First-principles data

Crystal & Space group & Case & Theory & Remark & Theoretical band gap [eV] & expt. \\
\hline
scheelite-type WPbO$_4$ & - & - & HSE06 & - & 4.52 & optical gap = 4.2 eV (room-temperature reflectance maximum) \\
AgSc$_2$ & I4/mmm, tetragonal & - & HSE06 & - & 0.00 & - \\
Al$_2$MoTi$_3$ & Cmmm, orthorhombic & biaxial ε$_∥$ = +3%, (100) plane & r2SCAN & - & 0.00 & - \\
Cu2In3Sn2 & C2/m & - & HSE12 & - & 0.00 & - \\
SnPdTi$_6$ & R$\bar{3}$, rhombohedral & - & BEEF-vdW & - & 0.00 & - \\
Cu3TeSe3Br & R3m & - & r2SCAN+D3(BJ) & - & 0.61 & - \\
Cr$_7$Ge & Pm$\bar{3}$, cubic & biaxial ε$_∥$ = +1%, (111) plane & HISS & - & 0.00 & - \\
RuGe$_3$O$_8$ & Immm, orthorhombic & constrained to the RuIr$_3$O$_8$ lattice & MS2 & - & 0.39 & - \\
AlTaSi & P3$_1$12, trigonal & - & rev-vdW-DF2 & - & 0.00 & - \\
TeO2 & C2/c & - & rev-vdW-DF2 & - & 2.44 & TeO2 (α, P41212): optical gap = 3.75 eV \\
LaRu2Si & Cmcm & at 4 GPa & optPBE-vdW & - & 0.00 & - \\
Al$_3$B$_2$Sb$_5$ & I$\bar{4}$m2, tetragonal & biaxial ε$_∥$ = -4.5%, (001) plane & HSE06 & - & 0.58 & - \\
ZnCoC4N4Se4 & I-4 & - & PBEsol & - & 0.85 & - \\
CuSiO$_3$ & Pmma, orthorhombic & ε$_{biax}$ = -2.4% in the (001) plane, all other strains zero & PBE0 & not the ground state & 4.48 & unstrained CuSiO3 (dehydrated dioptase, R-3): band gap = 3.52 eV (powder, 300 K, UV-VIS reflectance) \\
ordered AuCd$_{0.5}$Zn$_{0.5}$ & I4/mmm, tetragonal & - & HSE06 & - & 0.00 & - \\
Sr$_3$BaO$_3$ & Imm2, orthorhombic & biaxial ε$_∥$ = -0.5%, (001) plane & PBE0 & - & 1.25 & - \\
Al$_2$MgTe$_4$ & I422, tetragonal & under an applied pressure of 4 GPa & HSE06 & - & 0.28 & - \\
LiRbTeBr$_4$Cl$_2$ & C2, monoclinic & - & HSE06 & - & 3.40 & - \\
cubic TiS2 & Fd-3m & -2% biaxial strain in the (110) plane & LDA & - & 0.00 & TiS2 (P-3m1): band gap = 0.3 eV (give or take 0.1, an indirect gap, at an unstated temperature, by angle-resolved photoemission, on a nearly stoichiometric sample) \\
In$_3$La$_3$Si & Imm2, orthorhombic & - & r2SCAN+SOC & - & 0.00 & - \\
C$_4$H$_8$N$_{10}$O$_8$ & P$\bar{1}$, triclinic & biaxial ε$_∥$ = +3%, (001) plane & r2SCAN & - & 2.89 & - \\
Au$_2$Ca & P6/mmm, hexagonal & - & HSE12s & - & 0.00 & - \\
RhBa$_4$P & C2/m, monoclinic & - & AM05 & - & 0.00 & - \\
KFr$_2$I$_3$ & P$\bar{3}$m1, trigonal & P3m1 ordering, 33% unlike pairs & HSE06 & - & 4.50 & - \\
NbSiSe & P4/nmm & +1.6% biaxial strain in the (001) plane, other dimensions held & HSE06+D3(BJ) & - & 0.00 & - \\
Al$_2$CoPd$_6$ & Fmmm, orthorhombic & - & HSE06 & not the ground state & 0.00 & - \\
Al$_4$NiCo$_5$Ti$_2$ & I4/mmm, tetragonal & - & HISS & - & 0.00 & - \\
BiSc$_2$Y$_2$Te$_3$ & Cmmm, orthorhombic & - & HSE06 & - & 0.00 & - \\
Ni$_3$Cr & Pmmm, orthorhombic & biaxial ε$_∥$ = +0.5%, (001) plane & optB86b-vdW & - & 0.00 & - \\
YGeTaO$_6$ & P$\bar{3}$1c, trigonal & - & HSE06 & - & 5.31 & - \\
Ti$_2$ScN$_3$ & P$\bar{3}$m1, trigonal & - & HSE03 & - & 0.00 & - \\
Sn$_4$Fe$_3$ & C2/m, monoclinic & under an applied pressure of 4.5 GPa & r2SCAN & - & 0.00 & - \\